## monoclinic K4HClBr2 in P2/m, #10
r2SCANh results
calculated band gap: 4.9 eV

## SiTe in Cmc21, sheet, 1 layer
rev-vdW-DF2 results
calculated band gap: 0.2 eV
expt.: bulk SiTe (amorphous): optical gap = 1.24 eV (mobility edge to mobility edge transition, pump-probe reflectivity)

## LiNbO3-type magnesium metastannate (11-20), slab thickness = 10.5 Å
HSEsol results
calculated band gap: 2.7 eV
expt.: MgSnO3 (phase not stated): optical gap = 3.38 eV (film, direct allowed, spray-deposited from 1:1 Mg:Sn solution, annealed at 500 C, Tauc plot)

## monoclinic ScPb2BiO6 (010) in P2_1/c, #14, slab thickness = 11.7 Å
N12 results
calculated band gap: 1.3 eV

## wolframite-type MgMoO4 in P2/c, (001) surface, 7.3 Å film
HSE06 results
calculated band gap: 4.1 eV
expt.: bulk MgMoO4 (C2/m): band gap = 4.97 eV (single crystal, optical absorption edge)

## monoclinic Sc5NO5 (100) in C2/m, #12, slab thickness = 14.0 Å
HSE06 results
calculated band gap: 0.0 eV

## triclinic BaSrSb2H2 in P1, #1
r²SCAN results
calculated band gap: 0.2 eV

## orthorhombic ZrTaN3 in Pnma, #62
r2SCAN+rVV10+SOC results
remark: doubtful: the gap is so narrow that the bands may be crossed or inverted
calculated band gap: 0.1 eV

## rhombohedral YSc2Pd4Zn (11-20) in R-3m, #166, slab thickness = 4.6 Å
HSE06 results
calculated band gap: 0.0 eV

## monoclinic Ga2Al2AsSb3 (010) in Cm, #8, slab thickness = 10.7 Å
HSE06 results
calculated band gap: 1.1 eV

## Sr3NBi in Pm-3m
PBE0@PBE results
calculated band gap: 1.7 eV
expt.: band gap = 0.89 eV (powder, diffuse reflectance)

## tetragonal Sc4CNO2 in I4/mmm, #139
HISS results
calculated band gap: 0.0 eV

## monoclinic Ta2W2S7Se in Cm, #8, isolated sheet, 1 monolayer
HISS results
calculated band gap: 0.6 eV

## orthorhombic TaNiGe (010) in Pnma, #62, slab thickness = 3.7 Å
SG4 results
calculated band gap: 0.0 eV

## tetragonal GeSc2Te4 (100) in I-4m2, #119, slab thickness = 8.7 Å
HSE06 results
calculated band gap: 1.0 eV

## FrCrSe2, (11-20) thin film, ca. 8 Å thick, in the ordered crystal's own setting
HSE06 results
calculated band gap: 1.1 eV

## half-Heusler LuPtSb (110) in F-43m, #216, slab thickness = 11.4 Å
HISS results
calculated band gap: 0.2 eV

## tetragonal GeSiC in I4_1md, #109
mBEEF results
calculated band gap: 0.0 eV

## LaZnNiGe2 in I-4m2
r2SCAN+rVV10 results
calculated band gap: 0.0 eV

## tetragonal SrNiSi3 (100) in I4mm, #107, slab thickness = 12.4 Å
HSE06 results
calculated band gap: 0.0 eV

## orthorhombic platinum digermanide (PtGe2) in Pnnm, #58
WC results
calculated band gap: 0.0 eV
expt.: band gap = 0 eV (metallic, no gap)

## tetragonal YCo2Ga2 (100) in I4/mmm, #139, slab thickness = 8.0 Å
HSE06 results
calculated band gap: 0.0 eV

## tetragonal HfZrAg (100) in P4/nmm, #129, slab thickness = 6.2 Å
PBEsol results
calculated band gap: 0.0 eV

## monoclinic Hf3TiV2Ta4C10 in Pm, #6
HSE06 results
calculated band gap: 0.0 eV

## monoclinic TiNbSi4 (100) in C2/m, #12, slab thickness = 6.8 Å
HSE12s results
calculated band gap: 0.0 eV

## rhombohedral In3Ga2P4Sb (11-20) in R3m, #160, slab thickness = 4.1 Å
vdW-DF3-opt2 results
calculated band gap: 1.6 eV

## orthorhombic Ca4H2F2Br3Cl in Fmm2, #42
HSE06+D3(BJ) results
calculated band gap: 5.4 eV

## orthorhombic CuZnBi in Cmcm, #63
HSE06+D3(BJ) results
calculated band gap: 0.0 eV

## PdNiF6 in R-3
HISS results
calculated band gap: 4.6 eV

## orthorhombic Hf2Pd2Au (001) in Cmcm, #63, slab thickness = 9.7 Å
HSE06 results
calculated band gap: 0.0 eV

## SrPdAuSn2 in P4/nmm
HSE06 results
calculated band gap: 0.0 eV

## monoclinic Rb2VSe5 (001) in C2, #5, slab thickness = 9.8 Å
PBEsol results
remark: not the ground state
calculated band gap: 0.3 eV